Compound; Symmetry; System; Functional; Result; observed
PtLi; P6̄m2, no. 187; -; PBEsol; "elastic constant C13 46.82 GPa; elastic constant C33 174.7 GPa; elastic constant C44 28.82 GPa; Poisson's ratio (Hill average) 0.306; longitudinal speed of sound in a polycrystal 4.063 km/s; transverse speed of sound in a polycrystal 2.147 km/s"; -
TaP; P6̄m2, no. 187; -; PBEsol; "elastic constant C13 170.5 GPa; elastic constant C33 447.6 GPa; elastic constant C44 215.4 GPa; Poisson's ratio (Hill average) 0.244; longitudinal speed of sound in a polycrystal 5.893 km/s; transverse speed of sound in a polycrystal 3.428 km/s"; -
TaHfCN; P4/mmm, no. 123; -; PBEsol; "elastic constant C13 120.9 GPa; elastic constant C33 665.8 GPa; elastic constant C44 152.8 GPa; Poisson's ratio (Hill average) 0.236; longitudinal speed of sound in a polycrystal 6.381 km/s; transverse speed of sound in a polycrystal 3.750 km/s"; -
AuCuPd₂; P3m1, no. 156; -; PBEsol; "elastic constant C13 134.0 GPa; elastic constant C33 285.9 GPa; elastic constant C44 44.41 GPa; Drude plasma energy (mean over directions) 5.749 eV; Drude plasma energy (in the basal plane) 6.087 eV; Drude plasma energy (along c) 5.004 eV"; -
MoRuRhAl; P4mm; -; PBEsol; "elastic constant C13 211.7 GPa; elastic constant C33 324.1 GPa; elastic constant C44 164.8 GPa; Drude plasma energy (mean over directions) 5.934 eV; Drude plasma energy (in the basal plane) 6.165 eV; Drude plasma energy (along c) 5.442 eV"; -
tetragonal GeO₂; -; under 6 GPa pressure; PBEsol; "elastic constant C13 188.9 GPa; elastic constant C33 568.4 GPa; elastic constant C44 150.6 GPa; Poisson's ratio (Hill average) 0.281"; "GeO2 (P42/mnm) at ambient pressure: C13 187.4 GPa (single crystal, ultrasonics), C33 599.4 GPa (single crystal, ultrasonics), C44 161.5 GPa (single crystal, ultrasonics); GeO2 (tetragonal, P42/mnm) at ambient pressure: Poisson's ratio 0.26 (isotropic average)"
AlCu; P6̄m2, no. 187; -; PBEsol; "elastic constant C13 81.21 GPa; elastic constant C33 257.4 GPa; elastic constant C44 52.84 GPa; Poisson's ratio (Hill average) 0.311; longitudinal speed of sound in a polycrystal 5.822 km/s; transverse speed of sound in a polycrystal 3.050 km/s"; -
wurtzite BP; P6₃mc, no. 186; under 4 GPa pressure; PBEsol; "elastic constant C13 37.27 GPa; elastic constant C33 493.1 GPa; elastic constant C44 136.1 GPa; Poisson's ratio (Hill average) 0.150; longitudinal speed of sound in a polycrystal 11.54 km/s; transverse speed of sound in a polycrystal 7.405 km/s"; BP (F-43m) at ambient pressure: Poisson's ratio 0.19
CuAu-ordered GaAlAs2; P-4m2; +0.8% uniaxial strain along [001]; PBEsol; "elastic constant C13 50.17 GPa; elastic constant C33 109.5 GPa; elastic constant C44 52.20 GPa; energy relative to the unstrained cell 0.339 meV/atom; uniaxial stress, positive in tension 0.608 GPa; Poisson's ratio (Hill average) 0.254"; -
NbAs; P6₃/mmc, no. 194; -; PBEsol; "elastic constant C13 149.4 GPa; elastic constant C33 256.7 GPa; elastic constant C44 106.8 GPa; Drude plasma energy (mean over directions) 2.458 eV; Drude plasma energy (in the basal plane) 2.511 eV; Drude plasma energy (along c) 2.347 eV"; -
In2ScN3; P-3m1; -; PBEsol; "elastic constant C13 99.93 GPa; elastic constant C33 354.0 GPa; elastic constant C44 92.09 GPa; Poisson's ratio (Hill average) 0.257; longitudinal speed of sound in a polycrystal 6.815 km/s; transverse speed of sound in a polycrystal 3.896 km/s"; -
CuIr₃; P6̄m2, no. 187; -; r²SCAN; "elastic constant C13 194.2 GPa; elastic constant C33 474.2 GPa; elastic constant C44 87.82 GPa; Poisson's ratio (Hill average) 0.314; longitudinal speed of sound in a polycrystal 4.975 km/s; transverse speed of sound in a polycrystal 2.591 km/s"; -
B₂NP; P3m1, no. 156; -; GFN1-xTB (tight binding); "elastic constant C13 80.12 GPa; elastic constant C33 621.4 GPa; elastic constant C44 149.1 GPa; Poisson's ratio (Hill average) 0.184; Vickers hardness (empirical estimate) 26.31 GPa; longitudinal speed of sound in a polycrystal 12.08 km/s"; -
dhcp La; -; -; PBEsol; "elastic constant C13 8.69 GPa; elastic constant C33 62.53 GPa; elastic constant C44 16.47 GPa; Drude plasma energy (mean over directions) 4.104 eV; Drude plasma energy (in the basal plane) 3.961 eV; Drude plasma energy (along c) 4.376 eV"; -
SnCsAs; P6₃mc, no. 186; -; PBEsol+D3(BJ); "elastic constant C13 19.59 GPa; elastic constant C33 53.44 GPa; elastic constant C44 22.66 GPa; Poisson's ratio (Hill average) 0.255; longitudinal speed of sound in a polycrystal 3.179 km/s; transverse speed of sound in a polycrystal 1.823 km/s"; -
SnAgPdSb; P3m1, no. 156; -; r²SCAN; "elastic constant C13 51.10 GPa; elastic constant C33 131.2 GPa; elastic constant C44 27.13 GPa; Drude plasma energy (mean over directions) 6.231 eV; Drude plasma energy (in the basal plane) 6.726 eV; Drude plasma energy (along c) 5.100 eV"; -
D022 Ni₃V; I4/mmm, no. 139; -; PBEsol; "elastic constant C13 184.8 GPa; elastic constant C33 352.4 GPa; elastic constant C44 152.4 GPa; Poisson's ratio (Hill average) 0.297; longitudinal speed of sound in a polycrystal 6.691 km/s; transverse speed of sound in a polycrystal 3.594 km/s"; -
D022 Ni₃Ta; -; -; r²SCAN; "elastic constant C13 184.3 GPa; elastic constant C33 355.6 GPa; elastic constant C44 133.4 GPa; Drude plasma energy (mean over directions) 4.334 eV; Drude plasma energy (in the basal plane) 4.477 eV; Drude plasma energy (along c) 4.033 eV"; -
TaN; I4₁md, no. 109; -; PBEsol; "elastic constant C13 164.9 GPa; elastic constant C33 707.2 GPa; elastic constant C44 249.8 GPa; Poisson's ratio (Hill average) 0.202; longitudinal speed of sound in a polycrystal 6.899 km/s; transverse speed of sound in a polycrystal 4.216 km/s"; -
rhombohedral Al₄C₃; -; under 15 GPa pressure; PBEsol; "elastic constant C13 88.06 GPa; elastic constant C33 466.8 GPa; elastic constant C44 111.5 GPa; Poisson's ratio (Hill average) 0.260; longitudinal speed of sound in a polycrystal 11.01 km/s; transverse speed of sound in a polycrystal 6.271 km/s"; -
AlW₂Ti; P4/mmm, no. 123; -; r²SCAN; "elastic constant C13 116.6 GPa; elastic constant C33 375.3 GPa; elastic constant C44 79.28 GPa; Drude plasma energy (mean over directions) 4.928 eV; Drude plasma energy (in the basal plane) 3.677 eV; Drude plasma energy (along c) 6.769 eV"; -
B₂AsSb; R3m, no. 160; ε_[0001] = -3%, uniaxial; PBEsol; "elastic constant C13 54.12 GPa; elastic constant C33 314.0 GPa; elastic constant C44 99.05 GPa; energy relative to the unstrained cell 12.90 meV/atom; uniaxial stress, positive in tension -8.778 GPa; Poisson's ratio (Hill average) 0.185"; -
Al₄As₃Sb; I4̄2m, no. 121; -; PBEsol; "elastic constant C13 50.41 GPa; elastic constant C33 98.91 GPa; elastic constant C44 46.78 GPa; Poisson's ratio (Hill average) 0.271; Vickers hardness (empirical estimate) 5.454 GPa; longitudinal speed of sound in a polycrystal 5.452 km/s"; -
Li2CN2; I4/mmm; -1.5% biaxial strain in the (001) plane; PBEsol; "elastic constant C13 46.62 GPa; elastic constant C33 155.3 GPa; elastic constant C44 6.07 GPa; energy relative to the unstrained cell 1.278 meV/atom; mean in-plane stress, positive in tension -1.068 GPa; Poisson's ratio (Hill average) 0.373"; -
alpha-Pt₂Si; -; -; PBEsol; "elastic constant C13 193.8 GPa; elastic constant C33 258.9 GPa; elastic constant C44 64.99 GPa; Poisson's ratio (Hill average) 0.365; longitudinal speed of sound in a polycrystal 4.616 km/s; transverse speed of sound in a polycrystal 2.131 km/s"; -
AlPtTi₂; P3m1, no. 156; -; PBEsol; "elastic constant C13 96.98 GPa; elastic constant C33 304.7 GPa; elastic constant C44 71.32 GPa; Drude plasma energy (mean over directions) 3.583 eV; Drude plasma energy (in the basal plane) 4.191 eV; Drude plasma energy (along c) 1.843 eV"; -
InGaP2; P3m1; -; PBEsol; "elastic constant C13 36.87 GPa; elastic constant C33 159.0 GPa; elastic constant C44 32.53 GPa; Poisson's ratio (Hill average) 0.271; Vickers hardness (empirical estimate) 5.945 GPa; longitudinal speed of sound in a polycrystal 5.273 km/s"; -
HfSiC2; P3m1; -; LDA; "elastic constant C13 140.5 GPa; elastic constant C33 246.4 GPa; elastic constant C44 46.03 GPa; Poisson's ratio (Hill average) 0.341; longitudinal speed of sound in a polycrystal 5.938 km/s; transverse speed of sound in a polycrystal 2.917 km/s"; -
gamma AlTi; -; -; r²SCAN; "elastic constant C13 87.55 GPa; elastic constant C33 185.4 GPa; elastic constant C44 124.5 GPa; Drude plasma energy (mean over directions) 4.984 eV; Drude plasma energy (in the basal plane) 5.180 eV; Drude plasma energy (along c) 4.569 eV"; -
wurtzite ZnO; P63mc; at 8 GPa; PBEsol; "elastic constant C13 152.4 GPa; elastic constant C33 241.1 GPa; elastic constant C44 29.15 GPa; Poisson's ratio (Hill average) 0.416; longitudinal speed of sound in a polycrystal 6.114 km/s; transverse speed of sound in a polycrystal 2.316 km/s"; "ZnO (P63mc) at ambient pressure: C13 105.1 GPa (single crystal), C44 42.47 GPa, transverse speed of sound 2.945 km/s (300 K); ZnO (hexagonal, P63mc) at ambient pressure: C33 221 GPa (single crystal, 293 K, ultrasonic); ZnO (hexagonal, point group 6mm, P63mc) at ambient pressure: longitudinal speed of sound 6400 m/s (single crystal, extensional mode); ZnO (zincite, P63mc) at ambient pressure: Poisson's ratio 0.357 (polycrystal, 298 K, 99% dense, ultrasonic interferometry)"
ZrHfC; R3m, no. 160; -; PBEsol; "elastic constant C13 70.93 GPa; elastic constant C33 227.9 GPa; elastic constant C44 50.75 GPa; Drude plasma energy (mean over directions) 3.948 eV; Drude plasma energy (in the basal plane) 4.212 eV; Drude plasma energy (along c) 3.359 eV"; -
ilmenite-type MgSnO3; R-3; -; PBEsol; "elastic constant C13 83.69 GPa; elastic constant C33 228.9 GPa; elastic constant C44 72.21 GPa; Poisson's ratio (Hill average) 0.280; longitudinal speed of sound in a polycrystal 6.782 km/s; transverse speed of sound in a polycrystal 3.751 km/s"; -